triclinic BiTeH (P1̄) was studied in r²SCAN+rVV10, where its shear modulus (Hill average) equals 12.07 GPa, its Young's modulus (Hill average) equals 30.22 GPa and its Poisson's ratio (Hill average) equals 0.252.
tetragonal MoRu₂Si (P4/mmm) was studied in PET-MAD-S 1.6 (machine-learned potential), where its shear modulus (Hill average) equals 109.8 GPa, its Young's modulus (Hill average) equals 286.4 GPa, its elastic constant C11 equals 402.7 GPa, its elastic constant C12 equals 134.1 GPa, its elastic constant C13 equals 187.2 GPa and its elastic constant C33 equals 378.0 GPa.
Within MACE-MPA-0 (machine-learned potential), MoNiCu2 (P4mm) is found to have a shear modulus (Hill average) of 58.29 GPa, a Young's modulus (Hill average) of 157.0 GPa, an elastic constant C11 of 255.6 GPa, an elastic constant C12 of 120.8 GPa, an elastic constant C13 of 142.0 GPa and an elastic constant C33 of 216.7 GPa.
Sc3AlSi2 (Immm) was studied in SevenNet-0 (machine-learned potential), where its shear modulus (Hill average) equals 34.81 GPa, its Young's modulus (Hill average) equals 92.23 GPa, its Poisson's ratio (Hill average) equals 0.325, its longitudinal speed of sound in a polycrystal equals 6.489 km/s, its transverse speed of sound in a polycrystal equals 3.304 km/s and its elastic Debye temperature equals 413.6 K.
Within MACE-MPA-0 (machine-learned potential), tetragonal Y₃AuZn₂ (P4/mmm) is found to have a shear modulus (Hill average) of 32.89 GPa, a Young's modulus (Hill average) of 84.35 GPa, an elastic constant C11 of 99.18 GPa, an elastic constant C12 of 49.61 GPa, an elastic constant C13 of 47.12 GPa and an elastic constant C33 of 95.00 GPa.
Y2AuZn (P4/mmm) was studied in MACE-MPA-0 (machine-learned potential), where its shear modulus (Hill average) equals 32.99 GPa, its Young's modulus (Hill average) equals 85.37 GPa, its elastic constant C11 equals 105.8 GPa, its elastic constant C12 equals 52.27 GPa, its elastic constant C13 equals 50.30 GPa and its elastic constant C33 equals 103.7 GPa.
Within GGA-PBEsol, hexagonal YVN₂ (P6₃/mmc) is found to have a shear modulus (Hill average) of 152.7 GPa, a Young's modulus (Hill average) of 377.0 GPa, an elastic constant C11 of 406.3 GPa, an elastic constant C12 of 134.9 GPa, an elastic constant C13 of 128.6 GPa and an elastic constant C33 of 545.9 GPa.
Within PET-OMat-S (machine-learned potential), HfSi4C5 (Cm) is found to have a shear modulus (Hill average) of 57.37 GPa, a Young's modulus (Hill average) of 151.2 GPa, a Poisson's ratio (Hill average) of 0.318, a longitudinal speed of sound in a polycrystal of 6.561 km/s, a transverse speed of sound in a polycrystal of 3.390 km/s and an elastic Debye temperature of 498.1 K.
Au3AgNi2 (P4/mmm) was studied in MACE-MPA-0 (machine-learned potential), where its shear modulus (Hill average) equals 38.47 GPa, its Young's modulus (Hill average) equals 105.2 GPa, its elastic constant C11 equals 179.7 GPa, its elastic constant C12 equals 99.50 GPa, its elastic constant C13 equals 120.9 GPa and its elastic constant C33 equals 147.1 GPa.
monoclinic Hg₃ZnSe₃Te (Pm) was studied in PET-OMat-S (machine-learned potential), where its shear modulus (Hill average) equals 15.32 GPa, its Young's modulus (Hill average) equals 40.90 GPa, its Poisson's ratio (Hill average) equals 0.335, its longitudinal speed of sound in a polycrystal equals 2.960 km/s, its transverse speed of sound in a polycrystal equals 1.475 km/s and its elastic Debye temperature equals 157.8 K.
Within PET-OMat-S (machine-learned potential), orthorhombic Cr₂SnGe₃ (Amm2) is found to have a shear modulus (Hill average) of 75.25 GPa, a Young's modulus (Hill average) of 191.5 GPa, a highest zone-centre vibration of the computed cell of 257.1 cm⁻¹, an energy of mixing from CrSn2 and CrGe2 in the I4/mmm structure of 50.32 meV/atom, a Poisson's ratio (Hill average) of 0.273 and a longitudinal speed of sound in a polycrystal of 5.502 km/s.
When Ag2S (α, monoclinic, P21/c) is measured, the Debye temperature is 70 K. Within r²SCAN, orthorhombic silver(I) sulfide (Ag₂S) (P2₁2₁2₁) is found to have a shear modulus (Hill average) of 17.19 GPa, a Young's modulus (Hill average) of 48.20 GPa, a Poisson's ratio (Hill average) of 0.402, a longitudinal speed of sound in a polycrystal of 3.733 km/s, a transverse speed of sound in a polycrystal of 1.514 km/s and an elastic Debye temperature of 193.7 K.
Within r²SCAN, monoclinic AuAsO₄ (C2/c) is found to have a shear modulus (Hill average) of 15.70 GPa, a Young's modulus (Hill average) of 39.77 GPa, a Poisson's ratio (Hill average) of 0.267, a longitudinal speed of sound in a polycrystal of 2.855 km/s and a transverse speed of sound in a polycrystal of 1.610 km/s.
Within MACE-MPA-0 (machine-learned potential), Al5N2Sb2P (Cm) (remark: doubtful: it relaxed to a cell whose proportions differ from the given one's by over 8%) is found to have a shear modulus (Hill average) of 32.97 GPa, a Young's modulus (Hill average) of 88.44 GPa, a highest zone-centre vibration of the computed cell of 538.0 cm⁻¹, a Poisson's ratio (Hill average) of 0.342, a longitudinal speed of sound in a polycrystal of 5.880 km/s and a transverse speed of sound in a polycrystal of 2.885 km/s.
Cd5S4Se (I-4) was studied in PET-OMAD-S (machine-learned potential), where its shear modulus (Hill average) equals 15.61 GPa, its Young's modulus (Hill average) equals 42.99 GPa, its elastic constant C11 equals 75.31 GPa, its elastic constant C12 equals 47.23 GPa, its elastic constant C13 equals 52.71 GPa and its elastic constant C33 equals 69.83 GPa.
FeCoNi2 (P4/mmm) was studied in MEAM (force field), where its shear modulus (Hill average) equals 91.71 GPa, its Young's modulus (Hill average) equals 238.5 GPa, its elastic constant C11 equals 286.4 GPa, its elastic constant C12 equals 164.3 GPa, its elastic constant C13 equals 149.7 GPa and its elastic constant C33 equals 290.9 GPa.
Within PET-OMat-S (machine-learned potential), Mg2B (P-3m1) is found to have a shear modulus (Hill average) of 41.95 GPa, a Young's modulus (Hill average) of 102.4 GPa, an elastic constant C11 of 169.4 GPa, an elastic constant C12 of 28.29 GPa, an elastic constant C13 of 15.88 GPa and an elastic constant C33 of 106.1 GPa.
monoclinic aluminum orthovanadate (AlVO₄) (C2/m) was studied in GGA-PBEsol, where its shear modulus (Hill average) equals 83.16 GPa, its Young's modulus (Hill average) equals 214.7 GPa, its Poisson's ratio (Hill average) equals 0.291, its longitudinal speed of sound in a polycrystal equals 8.726 km/s and its transverse speed of sound in a polycrystal equals 4.741 km/s.
Within PET-MAD-S 1.6 (machine-learned potential), MgScCuZn (F-43m) is found to have a shear modulus (Hill average) of 37.93 GPa, a Young's modulus (Hill average) of 97.34 GPa, an elastic constant C11 of 102.5 GPa, an elastic constant C12 of 60.87 GPa, an elastic constant C44 of 56.63 GPa and a Poisson's ratio (Hill average) of 0.283.
monoclinic Cd₂HgZnTe₄ (Pm) was studied in PET-OMat-S (machine-learned potential), where its shear modulus (Hill average) equals 14.26 GPa, its Young's modulus (Hill average) equals 37.69 GPa, its highest zone-centre vibration of the computed cell equals 151.3 cm⁻¹, its energy of mixing from Cd3ZnTe4 and Hg3ZnTe4 in the Amm2 structure equals 1.398 meV/atom, its Poisson's ratio (Hill average) equals 0.322 and its longitudinal speed of sound in a polycrystal equals 3.010 km/s.
Within GGA-PBEsol, trigonal Ca₃STe₂ (P3̄m1) is found to have a shear modulus (Hill average) of 29.41 GPa, a Young's modulus (Hill average) of 72.76 GPa, an elastic constant C11 of 81.80 GPa, an elastic constant C12 of 25.13 GPa and an elastic constant C13 of 31.25 GPa.
cubic perovskite cesium cadmium trichloride was studied in r²SCAN, where its shear modulus (Hill average) equals 17.39 GPa, its Young's modulus (Hill average) equals 44.98 GPa, its elastic constant C11 equals 64.95 GPa, its elastic constant C12 equals 21.85 GPa and its elastic constant C44 equals 15.06 GPa.
Within PET-MAD-S 1.6 (machine-learned potential), trigonal Pb₃SSe₂ (P3̄m1) is found to have a shear modulus (Hill average) of 23.85 GPa, a Young's modulus (Hill average) of 61.79 GPa, an elastic constant C11 of 81.08 GPa, an elastic constant C12 of 29.15 GPa, an elastic constant C13 of 41.02 GPa and an elastic constant C33 of 68.24 GPa.
In the lab, GaAs (F-43m) shows a shear modulus of 46.6 GPa, a Young's modulus of 119 GPa (single crystal), a Poisson's ratio of 0.24, a longitudinal speed of sound of 5.24 km/s, a transverse speed of sound of 3.35 km/s (single crystal, 300 K, piezoelectrically active shear mode) and a Debye temperature of 344 K (0 K). GaAs (Cmc21) was studied in GGA-PBEsol, where its shear modulus (Hill average) equals 42.36 GPa, its Young's modulus (Hill average) equals 105.6 GPa, its Poisson's ratio (Hill average) equals 0.246, its longitudinal speed of sound in a polycrystal equals 4.872 km/s, its transverse speed of sound in a polycrystal equals 2.828 km/s and its elastic Debye temperature equals 330.1 K.
monoclinic Cu₂CdSiSTe₃ (Cm) was studied in SevenNet-0 (machine-learned potential), where its shear modulus (Hill average) equals 12.05 GPa, its Young's modulus (Hill average) equals 33.24 GPa, its Poisson's ratio (Hill average) equals 0.379, its longitudinal speed of sound in a polycrystal equals 3.382 km/s, its transverse speed of sound in a polycrystal equals 1.493 km/s and its elastic Debye temperature equals 168.9 K.
Within GGA-PBEsol, hexagonal Ti₆SeO₅ (P6̄2m) is found to have a shear modulus (Hill average) of 132.4 GPa, a Young's modulus (Hill average) of 329.9 GPa, a highest zone-centre vibration of the computed cell of 489.2 cm⁻¹, an energy of mixing from TiO and TiSe in the P-6m2 structure of 234.4 meV/atom, a Poisson's ratio (Hill average) of 0.246 and a longitudinal speed of sound in a polycrystal of 8.235 km/s.
Within PET-OMAD-S (machine-learned potential), Cd2AgInS4 (Cm) is found to have a shear modulus (Hill average) of 16.01 GPa, a Young's modulus (Hill average) of 43.98 GPa, a Poisson's ratio (Hill average) of 0.373, a longitudinal speed of sound in a polycrystal of 4.015 km/s, a transverse speed of sound in a polycrystal of 1.805 km/s and an elastic Debye temperature of 209.2 K.
monoclinic platinum diphosphide (PtP₂) (C2/c) was studied in GGA-PBEsol, where its shear modulus (Hill average) equals 78.29 GPa, its Young's modulus (Hill average) equals 199.0 GPa, its Poisson's ratio (Hill average) equals 0.271, its longitudinal speed of sound in a polycrystal equals 5.370 km/s, its transverse speed of sound in a polycrystal equals 3.011 km/s and its elastic Debye temperature equals 392.1 K.
tetragonal HfZrRuZn (I4/mmm) was studied in HISS, where its shear modulus (Hill average) equals 94.03 GPa, its Young's modulus (Hill average) equals 235.9 GPa, its elastic constant C11 equals 305.1 GPa, its elastic constant C12 equals 93.72 GPa, its elastic constant C13 equals 107.0 GPa and its elastic constant C33 equals 225.5 GPa.
cubic YPt₄Ag (F4̄3m) was studied in PET-MAD-S 1.6 (machine-learned potential), where its shear modulus (Hill average) equals 80.52 GPa, its Young's modulus (Hill average) equals 207.2 GPa, its elastic constant C11 equals 239.7 GPa, its elastic constant C12 equals 122.9 GPa, its elastic constant C44 equals 99.80 GPa and its Poisson's ratio (Hill average) equals 0.287.
orthorhombic MgSnPbTe₃ (Imm2) was studied in GGA-PBEsol, where its shear modulus (Hill average) equals 25.37 GPa, its Young's modulus (Hill average) equals 64.41 GPa, its Poisson's ratio (Hill average) equals 0.269, its longitudinal speed of sound in a polycrystal equals 3.465 km/s, its transverse speed of sound in a polycrystal equals 1.947 km/s and its elastic Debye temperature equals 206.9 K.
tetragonal BaIn₂Ga₂ (I4/mmm) was studied in PET-OMat-S (machine-learned potential), where its shear modulus (Hill average) equals 20.64 GPa, its Young's modulus (Hill average) equals 52.77 GPa, its elastic constant C11 equals 59.42 GPa, its elastic constant C12 equals 28.95 GPa, its elastic constant C13 equals 28.98 GPa and its elastic constant C33 equals 64.53 GPa.